Simulation summary

compound & symmetry & system & theory & remark & result & observed \\
\hline
Al₂TaNbO₈ & Cm & ε_biax = +2% in the (010) plane & DFT (PBE) & - & unit cell dimension a 12.50 Å; unit cell dimension b 3.752 Å; lattice parameter c 6.654 Å; density ρ 5.091 g/cm3; average distance from each atom to its closest neighbor 1.885 Å; minimum first-shell distance around O 1.808 Å & - \\
wurtzite CuCl & - & +2% [11̄00] uniaxial strain, lateral dimensions fixed & PW91 & - & energy relative to the unstrained structure 1.168 meV per atom; uniaxial tensile stress (negative in compression) 1.219 GPa & - \\
ZrTiO₄ & R3̄m & under an applied pressure of 3 GPa & rigid-ion Morse (force field) & - & volume 10.4 Å³ per atom & - \\
Nb₂WMoSi₈ & Cmm2 & - & PET-OMAD-S (machine-learned potential) & without LO-TO splitting & maximum zone-center phonon frequency (no LO-TO splitting) 385 cm^-1 & - \\
face-centered cubic Ti & - & - & SevenNet-0 (machine-learned potential) & - & volume 17.4 Å³ per atom & Ti (P63/mmc): volume 17.64 Å³/atom (diffraction) \\
TaWAl₁₀ & P312 & +1.2% [112̄0] uniaxial strain & SevenNet-l3i5 (machine-learned potential) & - & volume 15.8 Å³ per atom & - \\
rutile SnO₂ & P4₂/mnm & - & DFT (PBE) & - & calculated minimum direct band gap 0.631 eV & band gap 3.5 eV (rutile) \\
SnSi₂O₆ & C2 & ε_biax = +0.75% in the (001) plane & DFT (PBEsol) & - & energy relative to the unstrained structure 0.134 meV per atom; average in-plane normal stress (+ tensile, − compressive) 0.423 GPa & - \\
GeSi₄ & R3m & -1.5% [112̄0] uniaxial strain & DFT (PBEsol) & - & unit cell dimension a 3.869 Å; lattice parameter c 47.48 Å; density ρ 3.023 g/cm3; average distance from each atom to its closest neighbor 2.353 Å; minimum first-shell distance around Si 2.346 Å; maximum first-shell Si–neighbour separation r_max 2.399 Å & - \\
In₃AlO₆ & R3 & ε_biax = +1.6% in the (0001) plane & r2SCAN meta-GGA & - & effective mass of electrons 0.21 m0 & - \\
Pb₃Sn₂TiO₉ & Pm & - & DFT (PBEsol) & - & volume 13.4 Å³ per atom & - \\
Sn₂SSe₃ & P3̄m1 & P3̄m1 ordered phase, 25% dissimilar pairs & PBE+D3(BJ) & - & volume 24.7 Å³ per atom & - \\
TiPtSTe₃ & - & sheet, isotropic in-plane strain of -0.75% & DFT (PBEsol) & - & average distance from each atom to its closest neighbor 2.528 Å; separation of the outermost nuclei along the surface normal 3.469 Å; minimum first-shell distance around S 2.356 Å; maximum first-shell S–neighbour separation r_max 2.474 Å & - \\
NiCo₃ & Pm3̄m & - & r2SCAN meta-GGA & - & elastic stiffness c12 190.4 GPa; elastic stiffness c44 168.3 GPa; maximum spin magnetic moment on a single atom 1.933 μB; Poisson's ratio (Hill) 0.314; isotropic aggregate VP 6.053 km/s; polycrystalline shear wave velocity 3.152 km/s & - \\
cubic Mg₂Si & - & - & vdW-DF2 & without LO-TO splitting & maximum zone-center phonon frequency (no LO-TO splitting) 270 cm^-1 & highest zone-centre phonon 266.9 cm⁻¹ (300 K, infrared-active TO mode) \\
MgCd₃S₂Se₂ & Cm & ε_biax = -1% in the (001) plane & DFT (PBEsol) & - & calculated energy band gap 0.95 eV & - \\